Computed values

| Formula | Symmetry | System | Functional | Remark | Top optical phonon [cm⁻¹] | experimental value |
|---|---|---|---|---|---|---|
| AlNiRuHf | F-43m | - | optB86b-vdW | without LO-TO splitting | 281 | - |
| CuMgAs | P6_3/mmc | - | PET-OMAD-S (machine-learned potential) | without LO-TO splitting | 266 | - |
| InNbSc | I4mm | - | DFT-HSE06 | without LO-TO splitting | 248 | - |
| La2GaAl2Ge | P-6m2 | - | DFT-r2SCAN | without LO-TO splitting | 347 | - |
| RuMoVTa | P4mm | - | MACE-MPA-0 (machine-learned potential) | without LO-TO splitting | 286 | - |
| PbSn2Si5 | P-42m | -2.25% uniaxial strain along [001], other dimensions held | PET-MAD-S 1.6 (machine-learned potential) | without LO-TO splitting | 436 | - |
| ZnV2Zr3 | P4/mmm | - | PET-OMAD-S (machine-learned potential) | not the ground state; without LO-TO splitting | 222 | - |
| K6O2S | P-31m | at 3 GPa | PET-OMat-S (machine-learned potential) | without LO-TO splitting | 323 | - |
| GaCuRhCa2 | Imm2 | - | DFT-HSE06 | without LO-TO splitting | 232 | - |
| GaZnAuSr | R3m | - | DFT-r2SCAN | without LO-TO splitting | 191 | - |
| MgCd3Hg2Te6 | P3m1 | +3.6% uniaxial strain along [1-100], other dimensions held | DFT-PBEsol | doubtful: differences from other cells or methods may come from unequal k-meshes, smearings or other settings; without LO-TO splitting | 246 | - |
| Zn2Pt2Ba | I4/mmm | - | DFT-HSE06 | without LO-TO splitting | 165 | - |
| Zr2S | P63/mmc | +1.5% uniaxial strain along [0001] | DFT (LDA) | without LO-TO splitting | 326 | - |
| RuIrW2 | P4/mmm | - | PET-OMat-S (machine-learned potential) | without LO-TO splitting | 201 | - |
| TaC2 | P6/mmm | - | PET-MAD-S 1.6 (machine-learned potential) | doubtful: it relaxed to a cell whose proportions differ from the given one's by over 8%; without LO-TO splitting | 443 | - |
| AlPd2Mg2 | Immm | +1.5% uniaxial strain along [001], other dimensions held | DFT-PBEsol | without LO-TO splitting | 373 | - |
| Ta2TiC2 | Immm | on the lattice of HfTa2C2 | PET-OMAD-S (machine-learned potential) | without LO-TO splitting | 637 | - |
| BiSeBr | P6_3mc | +2.25% biaxial strain in the (0001) plane | r2SCAN+D3(BJ) | without LO-TO splitting | 181 | BiSeBr (Pnma): highest zone-centre phonon = 180 cm⁻¹ (film, Raman) |
| BaSrCa2Sb2O | I4mm | -2.4% biaxial strain in the (001) plane | PBEsol0 | without LO-TO splitting | 318 | - |
| Ag2La2Ba2SeS5 | Cm | - | DFT-r2SCAN | without LO-TO splitting | 291 | - |
| CaI2 | R-3m | - | rev-vdW-DF2 | without LO-TO splitting | 203 | - |
| PdAgO2 | Pmmm | - | DFT-r2SCAN | doubtful: two programs disagree under PBEsol; without LO-TO splitting | 546 | - |
| V3HfP2 | I4mm | -1.5% biaxial strain in the (110) plane | DFT-PBEsol | without LO-TO splitting | 445 | - |
| RuHf2N3 | Immm | on the lattice of Hf2NbN3 | DFT-r2SCAN | without LO-TO splitting | 591 | - |
| zinc-blende BeS | - | -1% biaxial strain in the (110) plane | DFT-r2SCAN | without LO-TO splitting | 574 | - |
| InPdPtSc | F-43m | -3.6% biaxial strain in the (111) plane | DFT-HSE06 | without LO-TO splitting | 246 | - |
| AlFeCr2 | Pmmm | +2.4% biaxial strain in the (001) plane | PET-OMat-S (machine-learned potential) | without LO-TO splitting | 411 | - |
| InCu | P6_3/mmc | - | DFT-HSE06 | without LO-TO splitting | 225 | - |
| SnHgCuNaSe4 | I-4 | +2.4% biaxial strain in the (110) plane | DFT-r2SCAN | without LO-TO splitting | 214 | - |
| AlIn6Sb7 | R3m | - | PET-OMat-S (machine-learned potential) | without LO-TO splitting | 293 | - |
| Zn3Ag | Cmmm | on the lattice of Cd3Ag | DFT-HSE06 | without LO-TO splitting | 79 | - |
| Pb4SSe2Te | R3m | at 2 GPa | GFN1-xTB (tight binding) | without LO-TO splitting | 273 | - |